Simulation summary

[PBEsol] A15 Nb₃Bi: density of states within about 0.4 eV of the Fermi level = 0.660 states/eV per atom
[LDA] monoclinic ZrW₂MoS₈ (Cm): density of states within about 0.4 eV of the Fermi level = 0.302 states/eV per atom
[PBEsol] orthorhombic La₂Rh₃AuSb₄ (C222): density of states within about 0.4 eV of the Fermi level = 0.490 states/eV per atom
[r²SCAN] PtAgF6 (R-3), neutral H interstitial, 32-atom cell: density of states within about 0.4 eV of the Fermi level = 0.594 states/eV per atom
[PBEsol] tetragonal Pd₁₂CuSb₃ (P4/mmm), neutral Cu-on-Sb antisite (site 1 of 2), 32-atom host supercell: density of states within about 0.4 eV of the Fermi level = 0.760 states/eV per atom
[PBEsol] L10 NiPt (P4/mmm), Na substituting for Ni, 1 in 16: density of states within about 0.4 eV of the Fermi level = 1.451 states/eV per atom, spin polarisation near the Fermi level = -32.59 %, net spin moment of the cell = 15.04 μB, largest spin moment on one atom = 0.795 μB
[WC] orthorhombic MgW₂O₆ (Pmn2₁): density of states within about 0.4 eV of the Fermi level = 0.332 states/eV per atom
[LAK] cubic ordered Li₂RhAl₀.₂₅Ga₀.₇₅ (P4̄3m): density of states within about 0.4 eV of the Fermi level = 0.301 states/eV per atom, energy of mixing from Li2RhGa and Li2RhAl in the F-43m structure = -1.358 meV/atom
[PBEsol] cubic Pd₃Sn₂S₂ (I2₁3), neutral Sn-on-S antisite, 28-atom host supercell: density of states within about 0.4 eV of the Fermi level = 0.376 states/eV per atom
[HSE06] hexagonal Nb₅Si₃, W-on-Si substitution, 5.56% W-doped: density of states within about 0.4 eV of the Fermi level = 0.426 states/eV per atom
[r²SCAN] CaF2-type PtAl₂, In-on-Pt substitution, 1 in every 16 substituted: density of states within about 0.4 eV of the Fermi level = 0.351 states/eV per atom
[r²SCAN] tetragonal TaNbCu₃Al₃ (P4mm), neutral missing Cu atom (next to 4 Al, 4 Cu and 4 Nb), 32-atom host supercell: density of states within about 0.4 eV of the Fermi level = 0.508 states/eV per atom
[PBEsol] tetragonal ZrAgZn₂ (P4/mmm), W-on-Zr substitution, 1 in every 8 substituted: density of states within about 0.4 eV of the Fermi level = 0.504 states/eV per atom
[r²SCAN] quaternary Heusler CrFeCoGa (F-43m), Ni substituting for Cr, 1 in 8 (remark: doubtful: the cells may be in different spin or electronic states, so their differences needn't come from the stated change): density of states within about 0.4 eV of the Fermi level = 0.855 states/eV per atom, spin polarisation near the Fermi level = 17.18 %, net spin moment of the cell = 21.28 μB, largest spin moment on one atom = 2.262 μB
[N12] hexagonal MoAl₅ (P6₃22), Ir-on-Al substitution (site 2 of 3), 1 in every 40 substituted: density of states within about 0.4 eV of the Fermi level = 0.296 states/eV per atom
[LDA] monoclinic W₂VSnS₈ (Cm): density of states within about 0.4 eV of the Fermi level = 0.470 states/eV per atom
[optB88-vdW] tetragonal ordered La₄As₂.₅P₀.₅ (I4̄), neutral missing La atom (3-fold site), 28-atom host supercell: density of states within about 0.4 eV of the Fermi level = 0.751 states/eV per atom
[r2SCAN+rVV10] Hf₃SnSe₆Te₂, As-on-Te substitution (next to 3 Hf) in a sheet, 1 in every 6 substituted: density of states within about 0.4 eV of the Fermi level = 0.177 states/eV per atom
[SG4] tetragonal Y₂Pt₄CuGe₃ (P4̄m2), neutral Pt self-interstitial, 30-atom host supercell: density of states within about 0.4 eV of the Fermi level = 0.432 states/eV per atom
[vdW-DF3-opt2] tetragonal PtCu₂Al (P4/mmm), neutral Al-on-Pt antisite, 32-atom host supercell: density of states within about 0.4 eV of the Fermi level = 0.362 states/eV per atom
[PBEsol] tetragonal MnGe₂ (I4/mcm): density of states within about 0.4 eV of the Fermi level = 0.674 states/eV per atom, spin polarisation near the Fermi level = 7.43 %, largest spin moment on one atom = 1.525 μB
[PBEsol] famatinite Cu₃SbS₄: density of states within about 0.4 eV of the Fermi level = 0.336 states/eV per atom
[vdW-DF2] Ba2Cu2CoO2S2 (I4/mmm): density of states within about 0.4 eV of the Fermi level = 0.468 states/eV per atom, largest spin moment on one atom = 1.905 μB; vs experiment: ordered moment 4.45 μB (for Co, powder neutron diffraction)
[PBEsol] orthorhombic Cu₂FeGeSe₄ (Fmm2), Co-on-Cu substitution, 1 in every 8 substituted: density of states within about 0.4 eV of the Fermi level = 0.471 states/eV per atom, spin polarisation near the Fermi level = -9.17 %, net spin moment of the cell = 1.806 μB, largest spin moment on one atom = 2.928 μB